Y4PtGa12 (Im-3m): calculated and measured properties

Lattice constant a
- calculated, r2SCAN: 8.572 Å
- lab: 8.53 Å (X-ray diffraction)